| crystal | symmetry | case | experiment | method | result |
|---|---|---|---|---|---|
| FeCo$_{3}$Si$_{2}$ | #12 | external pressure of 2.5 GPa | - | PBEsol | computed bandgap 0.0 eV |
| TiP$_{4}$ | #65 | - | - | r2SCAN+D3(BJ) | volume per atom 16 Å^3/atom |
| Ta2Ru4NiPt | P4/mmm | - | - | PBEsol | E$_{form}$ -0.4 eV per atom |
| KBaP | #216 | biaxially strained by +2.4% in the (110) plane | - | HSE06 | electron band mass 0.26 m₀ |
| MoAsP | #29 | - | - | PBEsol | electronic DOS in a window of about ±0.4 eV centered on the Fermi energy 0.244 states/eV per atom |
| InGaO$_{3}$ | #36 | - | InGaO3 (P63/mmc): volume = 11.42 Å³/atom (diffraction) | rev-vdW-DF2 | volume per atom 13 Å^3/atom |
| AgCuNiSn | Pmmm | - | - | PET-OMat-S (machine-learned potential) | volume per atom 15 Å^3/atom |
| ScTe$_{2}$ | #71 | uniaxial [010] strain of +1% | - | LDA | computed bandgap 0.0 eV |